Computed values

Task: estimate the PBEsol result for orthorhombic lead cadmium telluride PbCdTe2 (space group No. 31) (remark: without LO-TO splitting).
Answer: ω_max(Γ) 120 cm^-1

Q: What does PBEsol give for rocksalt scandium(III) nitride ((001)-plane biaxial strain: +1.5%) (remark: without LO-TO splitting)?
A: The ω_max(Γ) is 334 cm^-1.
Experiment gives ScN (Fm-3m) a highest zone-centre phonon of 340.7 cm⁻¹ (film, spectroscopic ellipsometry).